Simulation summary

A 2D sheet of CIY was studied in DFT-PBE, where its density of states within about 0.2 eV of the Fermi level equals 0.302 states/eV per atom.

rhombohedral BaMo6S8 [R-3] (-1% biaxial strain in the (0001) plane) was studied in DFT-PBEsol, where its calculated band gap equals 0.00 eV.

Within revPBE, orthorhombic GeMoSi [Cmmm] (+1.2% uniaxial strain along [001]) is found to have a density of states within about 0.2 eV of the Fermi level of 0.137 states/eV per atom.

rhombohedral LiSbTe2 [R-3m] (-1% biaxial strain in the (0001) plane) was studied in DFT-PBE, where its strain normal to the (0001) plane equals 0.807 %.

Within DFT-PBE, hexagonal Ru3SiSnY [P-6m2] (+1.2% biaxial strain in the (0001) plane) is found to have a calculated band gap of 0.00 eV.

alpha-Pt2Si (+1% biaxial strain in the (001) plane, other dimensions held) was studied in PET-OMAD-S (machine-learned potential) (remark: doubtful), where its energy relative to the unstrained cell equals 4.339 meV/atom and its mean in-plane stress, positive in tension equals 4.466 GPa.

Within PBE+D3(BJ), trigonal Mo2ReS8W [P3m1] (+1% biaxial strain in the (0001) plane, other dimensions held) is found to have a mean distance to the nearest neighbour of 2.405 Å, a shortest distance from W to its first shell of neighbours of 2.414 Å and a longest distance from W to its first shell of neighbours of 2.414 Å.

monoclinic CoGeLi2O4 [P2/m] was studied in SevenNet-0 (machine-learned potential), where its volume equals 9.2 Å³/atom.

orthorhombic GeHfO8Si2 [Cmm2] was studied in GW (G0W0@PBEsol), where its calculated band gap equals 4.93 eV.

Within PBE+U, rhombohedral B2MnO6Sr [R-3] is found to have a lattice constant a of 4.850 Å and a lattice constant c of 16.64 Å.

Within rev-vdW-DF2, trigonal As2Ge2Te5 [P-3m1] (-1.2% biaxial strain in the (0001) plane) is found to have a volume of 27.4 Å³/atom.

Within SevenNet-0 (machine-learned potential), zinc-blende GaAs [F-43m] (+1.6% uniaxial strain along [110]) is found to have a lowest optical phonon at the zone centre (negative if imaginary) of 214.4 cm⁻¹.

NbRuN2Br2 [P-6m2] was studied in DFT-PBEsol, where its volume equals 17.1 Å³/atom.

Within DFT-PBEsol, tetragonal BiO6ScTi2 [P4/mmm] is found to have a formation energy of -2.42 eV/atom.

γ'-CMo [P6_3/mmc] was studied in DFT-PBE, where its formation energy equals -0.09 eV/atom. Experimentally, CMo (simple hexagonal, P-6m2) has a formation enthalpy of -8.4 kJ/mol, or -0.0435 eV/atom (298 K).

Within DFT-PBE, PdCuAl2 [P-3m1] (remark: without LO-TO splitting) is found to have a highest zone-center phonon frequency of 263 cm-1.

tetragonal Ag9AuInSn [P4mm] (+2% uniaxial strain along [001]) was studied in DFT-PBEsol, where its volume equals 17.6 Å³/atom.

MgZn3O4 [I-42m] (+1.5% biaxial strain in the (001) plane, other dimensions held) was studied in HSE06@PBE, where its calculated band gap equals 2.87 eV. When Mg0.25Zn0.75O (alloy, wurtzite, P63mc) is measured, the band gap is 3.8 eV (film, 300 K, optical absorption).

Ba2SrHf3O9 [P-3m1] was studied in SevenNet-l3i5 (machine-learned potential) (remark: without LO-TO splitting), where its highest zone-center phonon frequency equals 790 cm-1.

Within PET-OMat-S (machine-learned potential), monoclinic CGeSi3 [Cm] (+1% biaxial strain in the (001) plane) is found to have a volume of 16.7 Å³/atom.

Within DFT-PBEsol, Sb2VFeO6 [R3] (remark: not the ground state) is found to have a volume of 12.3 Å³/atom.

Within DFT-PBE, monoclinic O8Ta3V [P2/m] (+1% biaxial strain in the (001) plane) is found to have a volume of 11.8 Å³/atom.

Within DFT-r2SCAN, a 2D sheet of GaTe (on the lattice of GaSe) (remark: doubtful) is found to have a hole mass (harmonic mean over directions) of 0.183 m_e.

Within PBE+D3(BJ), tetragonal AsIn [P4/nmm] is found to have a mean Fermi velocity of 5.092 10⁵ m/s, a Drude plasma energy (mean over directions) of 3.057 eV, a Drude plasma energy (in the basal plane) of 3.431 eV, a resistivity times mean free path, ρλ (mean over directions) of 35.95 10⁻¹⁶ Ω m² and a resistivity times mean free path, ρλ (in the basal plane) of 31.98 10⁻¹⁶ Ω m².

Sn5MgS6 [P4mm] was studied in rev-vdW-DF2 (remark: doubtful: the gap is so narrow that the bands may be inverted), where its hole mass (harmonic mean over directions) equals 0.489 m_e.

Within DFT (LDA), tetragonal ordered Ba0.5Ca0.5RuO3 [P4/mmm] is found to have a density of states within about 0.2 eV of the Fermi level of 0.806 states/eV per atom, a spin polarisation near the Fermi level of 10.62 % and a largest spin moment on one atom of 0.637 μB.

Within RPBE+D3, zinc blende AlP (at 3 GPa) is found to have a mean electronic relative permittivity of 7.931, a long-wavelength refractive index (mean over directions) of 2.816 and a birefringence (extraordinary less ordinary index) of 0.000. Measurements on AlP (F-43m) at ambient pressure find an electronic permittivity of 7.54 and a refractive index of 3.027 (at 506 nm, at the band gap energy).

tetragonal BaLi2O7Ta2 [I4/mmm] was studied in HSE06@PBE, where its calculated band gap equals 4.03 eV.

Within GFN1-xTB (tight binding), SnSi4C2Ge3 [Cm] is found to have a volume of 18.1 Å³/atom.

Within DFT-r2SCAN, trigonal ordered In0.5Ga0.5P0.5As0.5 [P3m1] (-2.4% biaxial strain in the (0001) plane) is found to have an energy relative to the unstrained cell of 14.02 meV/atom and a mean in-plane stress, positive in tension of -3.926 GPa.

rhombohedral CoNiO3 [R-3] was studied in DFT-PBEsol, where its volume equals 8.6 Å³/atom.

monoclinic AlGaN6Sc4 [C2] (on the lattice of Sc4AlInN6) was studied in DFT-r2SCAN, where its calculated smallest direct gap equals 1.938 eV.